Computed values

At the r2SCAN+U level, MnCoLa2O6 (C2/m) shows a maximum local moment m_max of 2.76 μ_B, a magnetisation μ_0M of 0.59 T and an energetic preference for ferromagnetism over the lowest-lying alternative ordering of 26 meV per magnetic atom. In experiments on MnCoLa2O6 (P21/c), the saturation moment per atom is 0.568 μB (powder, 5 K, vibrating-sample magnetometry at 5 T). According to DFT-r2SCAN, Ni3MgLi2O6 (C2/m) has a maximum local moment m_max of 1.62 μ_B, a magnetisation μ_0M of 0.00 T and an energetic preference for ferromagnetism over the lowest-lying alternative ordering of -3.7 meV per magnetic atom. According to r2SCAN+rVV10, CrGa2AsTe3 (P3m1) (remark: the magnetic order is undecided) has a maximum local moment m_max of 3.16 μ_B, a magnetisation μ_0M of 0.19 T and an energetic preference for ferromagnetism over the lowest-lying alternative ordering of 0.0 meV per magnetic atom. At the r2SCAN+U level, TcMoF7 (C2) shows a maximum local moment m_max of 1.51 μ_B, a magnetisation μ_0M of 0.00 T and an energetic preference for ferromagnetism over the lowest-lying alternative ordering of -45 meV per magnetic atom.